Calculated properties

We ran DFT-r2SCAN on the potassium lanthanum hafnium oxide KLaHf2O6 in Amm2, #38 and found that its computed smallest direct gap is 4.374 eV.

We ran HSE06@PBE on Nb3O7F in Cmmm, #65 and found that its computed smallest direct gap is 4.165 eV.

When Ba2AgSb in Fm-3m (+1.12% shear strain between [110] and [001]) is calculated with revPBE+D3(BJ) (remark: doubtful: the k-points may have missed a band edge, or a crossing of bands), the computed smallest direct gap is 0.599 eV.

When the niobium nitride NbN in I41md, #109 is calculated with HSEsol, the computed smallest direct gap is 1.132 eV.

When the magnesium cadmium zinc telluride MgCd2ZnTe4 in Cm, #8 (+1% biaxial strain in the (001) plane) is calculated with PBE0@PBE, the computed smallest direct gap is 2.327 eV.

When wurtzite CdO (+2% biaxial strain in the (0001) plane) is calculated with PBE0, the computed smallest direct gap is 1.819 eV. When unstrained CdO (phase not stated) is measured, the smallest direct gap is 2.28 eV (100 K, thermoreflectance).

We ran GW (G₀W₀@PBE) on the magnesium zinc oxide MgZnO2 in P-4m2, #115 (+1.8% shear strain between [100] and [001]) and found that its computed smallest direct gap is 3.905 eV. Measurements on MgZnO2 (alloy, P63mc) find a band gap of 4.5 eV (film).

When the zirconium hafnium titanium oxide ZrHfTi2O8 in P-1, #2 is calculated with GLLB-SC, the computed smallest direct gap is 4.196 eV.

When NaBaZrBiO6 in F-43m, #216 (+0.5% biaxial strain in the (001) plane) is calculated with RPBE, the computed smallest direct gap is 1.537 eV.

When the calcium fluoride CaF2 in Pmc21, #26 (+2.25% shear strain between [100] and [010]) is calculated with HSE06@PBE, the computed smallest direct gap is 8.943 eV. Experiment gives unstrained CaF2 (fluorite, Fm-3m) a smallest direct gap of 11.7 eV (single crystal, Γ15-Γ1 interband transition, above exciton peak, reflection spectra).

When rutile ZnF2 is calculated with DFT-HSE06, the computed smallest direct gap is 5.957 eV. Experiment gives it a band gap of 7.0 eV.

When HfTiSi2C4 in P3m1 (-1.5% biaxial strain in the (0001) plane) is calculated with GW (G₀W₀@PBE), the computed smallest direct gap is 1.503 eV.